formula, space group, system, experimental value, theory, remark, result
ZrTiN2, R-3m, on the lattice of ZrMoN2, -, LDA (VWN), -, density of states N(E) averaged over approximately EF ± 0.2 eV 0.413 states/eV per atom; avg. Fermi velocity vF 6.314 10⁵ m/s
In3Sc3YN7, "I4mm, #107", -, -, GGA-PBE, -, heat of formation -0.9 eV/atom
Ti2SO, Imm2, -2% uniaxial strain along [100], -, MACE-MPA-0 (machine-learned potential), -, strain energy 3.776 meV per atom; uniaxial stress σ (positive in tension) -4.461 GPa
Al2Ga2PAs3, "P-4m2, #115", -1% biaxial strain in the (001) plane, -, GW (G0W0@PBE), -, calculated E_gap 1.6 eV
NaK5S3, "P-62m, #189", -, -, GGA-PBE, -, frequency of the lowest Γ-point optical mode (negative values denote imaginary frequencies) -51.58 cm^-1
ZrMoS4, "Cmmm, #65", -, -, PW91, -, density of states N(E) averaged over approximately EF ± 0.2 eV 0.778 states/eV per atom
ZrTiSi2, Pmn21, -3% biaxial strain in the (001) plane, -, revPBE, -, density of states N(E) averaged over approximately EF ± 0.2 eV 0.318 states/eV per atom
Mo4YN5, "P4/mmm, #123", -, -, GGA-PBEsol, -, atomic volume 18 A^3/atom
SrZrO3, Pnma, -1.5% uniaxial strain along [010], unstrained SrZrO3 (Pnma): volume = 13.79 Å³/atom (diffraction), PET-OMat-S+D3(BJ) (machine-learned potential), -, atomic volume 14 A^3/atom
Zr2SiGe, "Pmn21, #31", -, -, GGA-PBEsol, -, density of states N(E) averaged over approximately EF ± 0.2 eV 0.245 states/eV per atom
BP, "P-6m2, #187", -2% biaxial strain in the (0001) plane, unstrained BP (F-43m): volume = 11.77 Å³/atom (diffraction), rev-vdW-DF2, -, atomic volume 15 A^3/atom
TiNiSi4, P4/mmm, -, -, GGA-PBEsol, -, density of states N(E) averaged over approximately EF ± 0.2 eV 0.353 states/eV per atom; Hill shear modulus 98.39 GPa; Young's modulus (Voigt–Reuss–Hill average) 241.9 GPa; elastic stiffness constant C11 242.5 GPa; elastic stiffness constant C12 93.40 GPa; elastic stiffness constant C13 100.4 GPa
Ag3Pd3Mn2, "I4mm, #107", -0.75% uniaxial strain along [001], -, SevenNet-l3i5 (machine-learned potential), -, atomic volume 16 A^3/atom
YGa2InN4, "P3m1, #156", -, -, HSEsol, -, calculated E_gap 1.8 eV
Zn5MgS6, "R3, #146", -, -, GGA-PBE, -, me* 0.19 m₀
vacancy-ordered double perovskite Rb2SnBr6, Fm-3m, "-2.25% biaxial strain in the (001) plane, other dimensions held", -, CHGNet 0.3.0+D3(BJ) (machine-learned potential), -, strain energy 3.300 meV per atom; ⟨σ∥⟩ (tension positive) -0.731 GPa
CdI2-type HfS2, -, -, -, GGA-PBE, -, harmonic mean of the directional hole effective masses 0.629 m₀
Ag9Mn3La2, "C222, #21", -, -, GGA-PBE, -, heat of formation 0.0 eV/atom
SnHfZn2O6, "R3, #146", -, -, GGA-PBE, -, lattice parameter a 5.340 angstrom; c-axis lattice parameter 14.41 angstrom; density 7.335 g cm⁻³; nearest-neighbor distance averaged over all atoms 2.005 angstrom; shortest Sn–X distance (X in the first shell) 2.081 angstrom; longest Sn–neighbour distance in the first coordination sphere 2.107 angstrom
AlGa2PAs2, "Cm, #8", +1% biaxial strain in the (001) plane, -, PET-OMAD-S (machine-learned potential), -, strain energy 1.585 meV per atom; ⟨σ∥⟩ (tension positive) 1.168 GPa
GeSc2Te4, "I-4m2, #119", -, -, rev-vdW-DF2, -, heat of formation -0.9 eV/atom
NbLiSe3, "R-3c, #167", at 16 GPa, -, GGA-PBEsol, -, atomic volume 18 A^3/atom
wurtzite InAs, -, -, "InAs (wurtzite, P63mc): band gap = 0.44 eV (nanostructure, 300 K, polarized photocurrent spectroscopy)", HSE06 hybrid DFT, -, calculated direct band gap 0.246 eV
InAlGa2As2Bi2, "Pm, #6", -, -, HSEsol, "doubtful: the step to a band edge, which was taken from another method's bands, may not hold here", calculated E_gap 0.0 eV